First-principles data

| formula | space group | case | experiment | functional | result |
|---|---|---|---|---|---|
| VRhZn | P4/nmm, no. 129 | - | - | r2SCAN | lattice constant a 2.973 Å; unit cell dimension c 9.086 Å; calculated density 9.064 g/cm3; avg. NN distance r$_{NN}$ 2.563 Å; minimum distance from Zn to its nearest neighbors 2.595 Å; longest Zn–X distance (X = first-shell neighbor) 3.104 Å |
| Nb$_{3}$Mn$_{2}$Ag | P4/mmm, no. 123 | - | - | r2SCAN | lattice constant a 2.979 Å; unit cell dimension c 10.46 Å; calculated density 8.881 g/cm3; avg. NN distance r$_{NN}$ 2.673 Å; average distance from Ag to its 12 nearest neighbors 2.992 Å |
| Ge2Si | P3m1 | - | - | r2SCAN | lattice constant a 3.950 Å; unit cell dimension c 9.672 Å; calculated density 4.405 g/cm3; avg. NN distance r$_{NN}$ 2.407 Å |
| Ba$_{2}$SrCa | Cmmm, no. 65 | - | - | r2SCAN | lattice constant a 5.039 Å; unit-cell edge length b 6.693 Å; unit cell dimension c 13.38 Å; calculated density 2.960 g/cm3; avg. NN distance r$_{NN}$ 4.117 Å |
| LiYSSe | R3m | - | - | PBEsol | lattice constant a 3.937 Å; unit cell dimension c 18.68 Å; calculated density 4.111 g/cm3; avg. NN distance r$_{NN}$ 2.727 Å |
| ScBi2InO6 | R3 | - | - | PBEsol | lattice constant a 5.771 Å; unit cell dimension c 14.46 Å; calculated density 8.048 g/cm3; avg. NN distance r$_{NN}$ 2.131 Å; average distance from Bi to its 6 nearest neighbors 2.391 Å |
| In$_{2}$BP$_{3}$ | I$\bar{4}$m2, no. 119 | uniaxially strained by -3% along [001] | - | r2SCAN | lattice constant a 3.813 Å; unit cell dimension c 16.70 Å; calculated density 4.560 g/cm3; avg. NN distance r$_{NN}$ 2.312 Å; minimum distance from P to its nearest neighbors 2.153 Å; longest P–X distance (X = first-shell neighbor) 2.471 Å |
| SnGeSeTe | P2$_{1}$/m, no. 11 | uniaxially strained by -1% along [010] | - | r2SCAN+rVV10 | lattice constant a 4.865 Å; unit-cell edge length b 4.054 Å; unit cell dimension c 11.40 Å; calculated density 5.875 g/cm3; avg. NN distance r$_{NN}$ 2.690 Å; minimum distance from Te to its nearest neighbors 2.788 Å |
| rhombohedral GeTe | - | under 2 GPa | GeTe (R3m) at ambient pressure: a = 4.162, c = 10.672 Å (polycrystal, 295 K, XRD), density = 6.14 g/cm³ | r2SCAN | lattice constant a 4.148 Å; unit cell dimension c 10.65 Å; calculated density 6.285 g/cm3; avg. NN distance r$_{NN}$ 2.803 Å; minimum distance from Te to its nearest neighbors 2.803 Å; longest Te–X distance (X = first-shell neighbor) 3.181 Å |
| ZrNi$_{6}$Al | P4/mmm, no. 123 | biaxial ε$_{∥}$ = +1.5%, (110) plane | - | r2SCAN | lattice constant a 3.670 Å; unit cell dimension c 7.179 Å; calculated density 8.081 g/cm3; avg. NN distance r$_{NN}$ 2.507 Å; minimum distance from Ni to its nearest neighbors 2.490 Å; longest Ni–X distance (X = first-shell neighbor) 2.646 Å |
| InGaSTe | P1 | - | - | r2SCAN+D3(BJ) | lattice constant a 4.019 Å; unit-cell edge length b 5.393 Å; unit cell dimension c 5.771 Å; calculated density 5.093 g/cm3; avg. NN distance r$_{NN}$ 2.478 Å; average distance from S to its 3 nearest neighbors 2.498 Å |
| In$_{2}$GaAl$_{2}$P$_{5}$ | I$\bar{4}$m2, no. 119 | - | - | r2SCAN | lattice constant a 3.980 Å; unit cell dimension c 28.26 Å; calculated density 3.769 g/cm3; avg. NN distance r$_{NN}$ 2.412 Å |
| Ba2N2H | C2/c | -2% biaxial strain in the (001) plane | - | r2SCAN | lattice constant a 13.89 Å; unit-cell edge length b 4.165 Å; unit cell dimension c 7.194 Å; calculated density 4.979 g/cm3; avg. NN distance r$_{NN}$ 2.102 Å; minimum distance from N to its nearest neighbors 1.278 Å |
| ZrTaMo3 | Fmm2 | - | - | r2SCAN | lattice constant a 3.217 Å; unit-cell edge length b 4.708 Å; unit cell dimension c 22.62 Å; calculated density 10.86 g/cm3; avg. NN distance r$_{NN}$ 2.711 Å; average distance from Zr to its 8 nearest neighbors 2.869 Å |
| Cu$_{3}$AsTe$_{2}$Se$_{2}$ | C2, no. 5 | uniaxially strained by +2% along [001] | - | r2SCAN | lattice constant a 12.75 Å; unit-cell edge length b 5.735 Å; unit cell dimension c 5.894 Å; calculated density 5.877 g/cm3; avg. NN distance r$_{NN}$ 2.440 Å; minimum distance from As to its nearest neighbors 2.501 Å |
| K2HfTaO6 | Fm-3m | - | - | r2SCAN | lattice constant a 8.141 Å; calculated density 6.570 g/cm3; avg. NN distance r$_{NN}$ 2.175 Å |
| SrIr$_{2}$O$_{6}$ | P$\bar{3}$1m, no. 162 | - | - | PBEsol | lattice constant a 5.285 Å; unit cell dimension c 5.106 Å; calculated density 7.636 g/cm3; avg. NN distance r$_{NN}$ 2.014 Å; minimum distance from Ir to its nearest neighbors 1.949 Å; longest Ir–X distance (X = first-shell neighbor) 1.949 Å |
| Cd$_{3}$Zn$_{2}$Se$_{3}$STe | Cm, no. 8 | uniaxially strained by +2% along [010] | - | HSE06 | lattice constant a 22.15 Å; unit-cell edge length b 4.311 Å; unit cell dimension c 5.873 Å; calculated density 5.309 g/cm3; avg. NN distance r$_{NN}$ 2.519 Å; minimum distance from Cd to its nearest neighbors 2.563 Å |
| B1 NaBr | - | under 3 GPa | NaBr (cubic, Fm-3m) at ambient pressure: a = 5.96 Å (single crystal), density = 3.2 g/cm³ (298 K) | PBEsol | lattice constant a 5.720 Å; calculated density 3.652 g/cm3; avg. NN distance r$_{NN}$ 2.860 Å; minimum distance from Na to its nearest neighbors 2.860 Å; longest Na–X distance (X = first-shell neighbor) 2.860 Å; change in cell volume -10.18 % |
| Cu$_{2}$NiSnO$_{4}$ | P2/m, no. 10 | - | - | r2SCAN | lattice constant a 5.331 Å; unit-cell edge length b 3.157 Å; unit cell dimension c 6.043 Å; calculated density 6.317 g/cm3; avg. NN distance r$_{NN}$ 1.892 Å; conventional unit-cell parameter β 107.7 ° |
| MgZn$_{2}$O$_{3}$ | I4/mmm, no. 139 | biaxial ε$_{∥}$ = +1.5%, (001) plane | - | r2SCAN | lattice constant a 3.054 Å; unit cell dimension c 12.57 Å; calculated density 5.755 g/cm3; avg. NN distance r$_{NN}$ 2.090 Å; minimum distance from Zn to its nearest neighbors 2.100 Å; longest Zn–X distance (X = first-shell neighbor) 2.159 Å |
| SnSi$_{5}$ | Imm2, no. 44 | uniaxially strained by -3% along [001] | - | PBEsol | lattice constant a 3.997 Å; unit-cell edge length b 11.99 Å; unit cell dimension c 5.451 Å; calculated density 3.295 g/cm3; avg. NN distance r$_{NN}$ 2.373 Å; minimum distance from Sn to its nearest neighbors 2.535 Å |
| CdHg$_{2}$S$_{2}$Se | Cmc2$_{1}$, no. 36 | - | - | r2SCAN | lattice constant a 12.71 Å; unit-cell edge length b 7.343 Å; unit cell dimension c 6.925 Å; calculated density 6.746 g/cm3; avg. NN distance r$_{NN}$ 2.570 Å; average distance from S to its 4 nearest neighbors 2.563 Å |
| SrAlInSnO$_{6}$ | R3, no. 146 | biaxial ε$_{∥}$ = -1%, (11$\bar{2}$0) plane | - | r2SCAN | lattice constant a 5.279 Å; unit cell dimension c 17.54 Å; calculated density 5.188 g/cm3; avg. NN distance r$_{NN}$ 2.026 Å; minimum distance from In to its nearest neighbors 2.089 Å; longest In–X distance (X = first-shell neighbor) 2.290 Å |